DFT results

ZnCdHg2SeTe3 (Pmm2) by DFT-LDA -> atomic volume 30.0 Å³ per atom
Fe6AlGaGe4 (Immm) by HSE06 hybrid DFT -> atomic volume 15.5 Å³ per atom
AlB2-type BaGa2 by DFT-LDA -> atomic volume 26.9 Å³ per atom
Pt2ZnGa2 (P-3m1) by r2SCAN meta-GGA -> atomic volume 16.2 Å³ per atom
RbKH2I4 (I222) by HISS -> atomic volume 37.0 Å³ per atom
HfZrCN (R3m) by rev-vdW-DF2 -> atomic volume 12.2 Å³ per atom
Ga3B2As5 (Imm2) by DFT (PBEsol) -> atomic volume 18.6 Å³ per atom
Nb2ZnC (P63/mmc), -1% biaxial strain in the (10-10) plane by PET-OMat-S (machine-learned potential) -> atomic volume 14.7 Å³ per atom
Y6BiO12 (R-3), -3% biaxial strain in the (11-20) plane by MACE-MPA-0 (machine-learned potential) -> atomic volume 13.9 Å³ per atom
Al6GaSb3As4 (R3m) by r²SCAN+SOC -> atomic volume 25.6 Å³ per atom
TaZnAg (P4/nmm) by DFT-LDA -> atomic volume 15.6 Å³ per atom
Zr2MoTiSi4 (Pm) by DFT (PBEsol) -> atomic volume 15.7 Å³ per atom
La3ScO (Pm-3m) by HSE06 hybrid DFT -> atomic volume 27.0 Å³ per atom
Cu3N (Pm-3m), +2.25% biaxial strain in the (001) plane by r2SCAN meta-GGA -> atomic volume 14.1 Å³ per atom; vs expt.: unstrained Cu3N (Pm-3m): volume = 13.87 Å³/atom (diffraction)
MgCdZnTe3 (R3m) by DFT-LDA -> atomic volume 31.5 Å³ per atom
HfO2 (P42/nmc) by DFT (PBEsol) -> atomic volume 10.8 Å³ per atom; vs expt.: HfO2 (P21/c): volume = 11.53 Å³/atom (diffraction)
CdMg3ZnS2Te3 (Cm), -2.4% biaxial strain in the (001) plane by PBEsol+D3 -> atomic volume 27.1 Å³ per atom
MgHg4Te5 (I-4m2) by BLYP+D3(BJ) -> atomic volume 33.8 Å³ per atom
YLuGa2Te6 (Cm) by HSE06+D3(BJ) -> atomic volume 31.6 Å³ per atom
Pb3ZnSTeSe2 (Amm2) by PET-OMAD-S (machine-learned potential) -> atomic volume 28.6 Å³ per atom
AlGaP2O8 (C2) by GAM -> atomic volume 15.1 Å³ per atom
B3P2Sb (Imm2), +1.2% uniaxial strain along [100] by PET-OMat-S (machine-learned potential) -> atomic volume 13.8 Å³ per atom
Ti2SeO (P-62m) by HSE06 hybrid DFT -> atomic volume 13.5 Å³ per atom
HfTi3C4 (Pm-3m) by DFT (PBEsol) -> atomic volume 10.5 Å³ per atom
YWO4 (Cmmm) by HSE06 hybrid DFT -> atomic volume 12.9 Å³ per atom
LiTiPdAl (F-43m) by PET-OMAD-S (machine-learned potential) -> atomic volume 14.2 Å³ per atom
HgCdSSe (P63mc) by r2SCAN meta-GGA -> atomic volume 27.4 Å³ per atom
Mn3CoSn8 (P422) by r2SCAN meta-GGA -> atomic volume 20.6 Å³ per atom
strontium metaphosphate (C2/m) by DFT (PBEsol) -> atomic volume 11.1 Å³ per atom; vs expt.: SrP2O6 (P21/c): volume = 13.76 Å³/atom (diffraction)
TiTaMoAl (F-43m) by PET-OMAD-S (machine-learned potential) -> atomic volume 15.9 Å³ per atom
In5GaN4As2 (P1) by HSE06 hybrid DFT -> atomic volume 18.1 Å³ per atom
AgRu2 (P63/mmc) by HSE06 hybrid DFT -> atomic volume 14.8 Å³ per atom